orthorhombic SrRu2Ga5 (space group Immm, orthorhombic)
functional: r2SCAN
density of states within about 0.2 eV of the Fermi energy: 0.501 states/eV per atom

monoclinic Ag2CuIn2 (space group C2/m, monoclinic)
functional: SOGGA
density of states within about 0.2 eV of the Fermi energy: 0.290 states/eV per atom

tetragonal Ti3Cu4 (space group I4/mmm, tetragonal), -1.2% (001) biaxial strain
functional: PBEsol
density of states within about 0.2 eV of the Fermi energy: 0.518 states/eV per atom
spin polarization near the Fermi level: 0.07 %
largest single-site spin moment (m_max): 0.255 Bohr magnetons
energy relative to the unstrained structure: 3.052 meV/atom
lab value: unstrained Ti3Cu4 (I4/mmm): ordered moment 0.17 μB (single crystal, for Ti, 5 K, single-crystal neutron diffraction)

Fe3NiSi4 (space group R3), at 5 GPa
functional: LAK
density of states within about 0.2 eV of the Fermi energy: 0.297 states/eV per atom
spin polarization near the Fermi level: -56.74 %
largest single-site spin moment (m_max): 0.820 Bohr magnetons